N12-SX predicts that a Ca dopant on a Ru site in C54 Al₂Ru (1 in 8) has a calculated E_gap (HOMO-LUMO) of 0.000 eV and a largest atomic spin magnetic moment of 0.000 μ_B.

HSE12s predicts that ordered Mg₀.₂Cd₀.₂Zn₀.₆Te in R3m has a calculated direct gap E_g,dir of 1.975 eV.

MACE-MPA-0 (machine-learned potential) predicts that a (001) slab of ordered ScTa₀.₅Nb₀.₅Ge in P4̄m2 (22.1 Å film) has a surface energy σ of 1.1 J/m2.

vdW-DF-cx gives P substituting for As in Ca2ZnNAs in P4/mmm (25% P) a density of states within about 0.4 eV of the Fermi energy of 0.111 states/eV per atom.

hybrid DFT (HSE06) predicts that a (101) slab of Hf₂Rh₃Y in P4/mmm (9.2 Å film) has a work function of 3.5 eV.

DFT (r2SCAN) gives InMg₆Sn in P4/mmm a lattice constant a of 4.457 angstrom and a c of 8.964 angstrom.

r2SCAN+rVV10 gives a neutral Ta vacancy defect in Co₂TaTi in P4/mmm (32-atom cell, from the pure elements) an E_form of 3.2 eV.

MVS predicts that a S dopant on a Se site (next to 1 Bi and 2 Sb) in Bi₃Sb₃Se₂Te₇ in Cm (1 in 6) has a calculated widest band gap in the vicinity of the Fermi level of 0.980 eV and a calculated E_gap (HOMO-LUMO) of 0.980 eV.

DFT (r2SCAN) predicts that Ni₅Se₂Sn in I4/mmm (remark: doubtful: it includes the strain energy of another functional's geometry) has an E_f of -0.3 eV atom⁻¹.

r2SCAN+SOC predicts that a Pt dopant on an Au site (site 1 of 3) in Au₄In₃MgSr₂ in C222 (1 in 12) (remark: doubtful: it includes the strain energy of another functional's geometry) has an energy of substitution of -0.3 eV.

hybrid DFT (HSE06) gives S substituting for Cl in Cs2OsO2Cl4 in I4/mmm (25% S) (remark: doubtful) a lattice constant a of 7.340 angstrom, a c of 10.25 angstrom and a ΔV_atom/V_atom of 0.208 %.

hybrid DFT (HSE06) predicts that Nb₂Ta₅ in I4/mmm has a density of states within about 0.2 eV of the Fermi energy of 1.132 states/eV per atom.

hybrid DFT (HSE06) predicts that a Te dopant on a P site in IrPZr in Pnma (1 in 8) has a density of states within about 0.4 eV of the Fermi energy of 0.201 states/eV per atom.

PET-OMat-S (machine-learned potential) predicts that CoCu₄In₆Ir in C2/m has a Voigt–Reuss–Hill shear modulus of 14.38 GPa, a modulus of elasticity (Hill average) of 41.07 GPa, a frequency of the highest optical mode at Γ in the computed cell of 167.9 cm^-1, a polycrystalline Poisson's ratio ν (Hill average) of 0.428, a longitudinal wave speed c_L in a polycrystal of 3.419 km/s and a transverse wave speed c_T in a polycrystalline solid of 1.210 km/s.

DFT (LDA) gives Y substituting for Mg in MgAl2O4 spinel in Fd-3m (1 in 8) (remark: doubtful) a total spin moment per cell of 0.000 μ_B and a largest atomic spin magnetic moment of 0.000 μ_B.

DFT (r2SCAN) predicts that a (112̄0) slab of ordered In₀.₈Al₀.₂P₀.₈Sb₀.₂ in Cm (6.3 Å film) has an ionization energy of 5.3 eV.

DFT (r2SCAN) predicts that a (101̄0) slab of BiMg₅ in P6̄2m (19.2 Å film) has a work function of 3.5 eV.

SevenNet-0 (machine-learned potential) gives a neutral Si vacancy defect in ordered YIr₂Ge₁.₅Si₀.₅ in P4̄m2 (40-atom cell, from the pure elements) an E_form of 2.1 eV.

MACE-MPA-0 (machine-learned potential) gives a S dopant on a Se site in Pd₂Se₃ in R3̄c (1 in 24) an energy of substitution of 0.2 eV.

DFT (r2SCAN) predicts that a (110) slab of Co₇Rh₃ in Amm2 (7.8 Å film) has a density of states within about 0.2 eV of the Fermi energy of 0.778 states/eV per atom, a spin polarisation in the vicinity of the Fermi level of -59.00 % and a largest atomic spin magnetic moment of 2.207 μ_B.

DFT (r2SCAN) gives La4AlIn3O4 in I4mm an atomic volume of 24 A^3/atom.

r2SCAN+rVV10 predicts that a Br dopant on a S site (site 2 of 6) in BiKP₂S₆ in P2₁ (1 in 24) (remark: doubtful) has a calculated widest band gap in the vicinity of the Fermi level of 1.075 eV. Measurements on undoped BiKP2S6 (P21) find a band gap of 2.3 eV (powder, 295 K, UV-vis diffuse reflectance).

HSE12 gives AsPRh in P2₁ a calculated electronic band gap of 1.0 eV.

DFT (LDA) gives a (100) slab of TaW₄ in I4/m (7.1 Å film) a work function of 4.3 eV.